formula	space group	case	method	remark	result	experiment
edgarbaileyite (Hg6Si2O7)	-	-1% biaxial strain in the (010) plane	PBEsol	-	d_max from Hg to its first coordination shell 2.140 angstrom; (010) out-of-plane strain 2.049 %	-
trigonal TaHf2C2Si	P3m1, No. 156	on the lattice of TaTi2C2Si	PBEsol	-	nearest-neighbor distance averaged over all atoms 2.230 angstrom; first-shell ⟨d⟩ at the Hf site 2.180 angstrom	-
orthorhombic Ir2NiAg2Cu7	Pmm2, No. 25	-	LDA	-	calculated energy gap 0.00 eV	-
hexagonal tungsten carbide	P-6m2, No. 187	+1.2% shear strain between [1-100] and [11-20]	PBEsol	without LO-TO splitting	highest optical phonon frequency at Γ 625 cm-1	-
tetragonal MnFeCo6	P4/mmm, No. 123	+1.2% biaxial strain in the (100) plane	PBEsol	-	c 7.008 angstrom; calculated density 9.168 g/cm3; nearest-neighbor distance averaged over all atoms 2.433 angstrom; shortest Fe–X distance (X in the first shell) 2.450 angstrom; d_max from Fe to its first coordination shell 2.500 angstrom; (100) out-of-plane strain -1.070 %	-
Mo2S3Se	-	two-dimensional (2D) nanosheet	PBE	-	unit-cell parameter a 3.217 angstrom; unit-cell edge length b 5.566 angstrom; nearest-neighbor distance averaged over all atoms 2.431 angstrom; vertical height h between the lowest and highest atoms 3.285 angstrom	-
orthorhombic SnMoS4	Imma, No. 74	-	WC	-	electronic density of states near the Fermi level (within about 0.4 eV) 0.483 states/eV per atom	-
rhombohedral bismuth selenide	-	+1.6% biaxial strain in the (0001) plane	PET-OMAD-S+D3(BJ) (machine-learned potential)	-	lowest zone-centre optic mode frequency (negative when imaginary) 48.08 cm-1	-
lonsdaleite (C)	P63/mmc	-	GW (G₀W₀@PBE)	-	calculated minimum direct band gap 6.739 eV	C (Fd-3m): smallest direct gap = 7.3 eV (ultraviolet reflectance with Kramers-Kronig analysis)
monoclinic Hf2Ta5N7	C2/m, No. 12	on the lattice of Hf2Ru5N7	r2SCAN+SOC	-	electronic density of states near the Fermi level (within about 0.4 eV) 0.338 states/eV per atom	-
trigonal MoVS2Se2	P3m1, No. 156	+2.4% biaxial strain in the (0001) plane, other dimensions held	LDA	-	maximum atom-resolved spin moment 0.815 Bohr magnetons	-
orthorhombic GaB7N7P	Imm2, No. 44	-	LDA	-	formation energy -0.43 eV/atom	-
orthorhombic antimony selenide	Pnma, No. 62	-0.5% uniaxial strain along [001]	CHGNet 0.3.0+D3(BJ) (machine-learned potential)	-	V/N 24.5 Å³ per atom	unstrained Sb2Se3 (Pnma): volume = 27.09 Å³/atom (diffraction)
palladium	-	-	PBEsol	-	compression modulus 204 GPa	bulk modulus = 195 GPa
HfTiS2Se2	-	sheet, +1% uniaxial strain along a shortest lattice vector	HSE06	-	calculated energy gap 0.92 eV	-
trigonal Lu2Ge2O5	P-3m1, No. 164	-	SevenNet-l3i5 (machine-learned potential)	doubtful: it includes the strain energy of another functional's geometry	formation energy -2.16 eV/atom	-